Simulation summary

compound, space group, system, theory, result, lab value
ferroelectric orthorhombic zirconium(IV) oxide(100), -, 8.0 Å film, DFT (PBEsol), electron affinity 3.64 eV, ZrO2 (phase not stated): electron affinity = 2.07 eV
orthorhombic ordered Si0.5Ge0.5(001), No. 51, "11.1 Å film, hydrogen-capped", HSEsol, calculated smallest direct gap 1.773 eV, -
epsilon-Cu3Sn(100), No. 59, 4.3 Å film, DFT (PBE), work function 4.45 eV, -
tetragonal Zn2SO, No. 115, -, DFT (PBE), density 4.678 g/cm³; mean distance to the nearest neighbour 2.123 Å; mean distance from O to its 4 nearest neighbours 2.062 Å; mean distance from S to its 4 nearest neighbours 2.306 Å, -
trigonal Nb2TiMoN4, No. 164, -, revPBE, density of states within about 0.4 eV of the Fermi level 0.494 states/eV per atom, -
hexagonal close-packed zirconium(0001), -, 15.4 Å film, RPBE, calculated band gap 0.00 eV, "bulk Zr (P63/mmc): band gap = 0 eV (a metal, no gap)"
alpha-cristobalite GeO2, P41212, "(001) surface, 7.3 Å film", DFT (PBE), ionization potential 8.09 eV, -
brucite (MgH2O2), -, "nanosheet, 2 layers", r²SCAN+D3(BJ), height between the outermost atoms 8.591 Å; mean spacing of the layers 4.603 Å, -
monoclinic YSc4N5, No. 12, "neutral vacancy on the Sc sublattice (site 2 of 2), 30-atom cell, from the pure elements", PET-OMat-S+D3(BJ) (machine-learned potential), formation energy 9.50 eV, -
tetragonal AgCu(110), No. 129, 7.9 Å film, rev-vdW-DF2, calculated band gap 0.00 eV, -
BaSrBiCl, P4/mmm, "(110) surface, 6.6 Å film", DFT (PBEsol), electron affinity 2.72 eV, -
tetragonal YLuB4C4, No. 83, -, PET-MAD-S 1.6 (machine-learned potential), bulk modulus 162 GPa, -
monoclinic Na3HF2(001), No. 12, 6.3 Å film, HSE06@PBE, electron affinity 0.70 eV, -
monoclinic zinc tin trioxide, No. 13, -, HSEsol, calculated widest gap near the Fermi level 0.637 eV; calculated gap between filled and empty levels 0.637 eV, ZnSnO3 (phase not stated): band gap = 3.5 eV (1e+20 carriers per cm³)
wurtzite cadmium(II) telluride(11-20), -, 7.0 Å film, DFT (PBE), ionization potential 5.49 eV, CdTe (F-43m): ionisation energy = 5.8 eV
rhombohedral Au5Ga, No. 155, -, DFT (PBE), density of states within about 0.4 eV of the Fermi level 0.350 states/eV per atom, -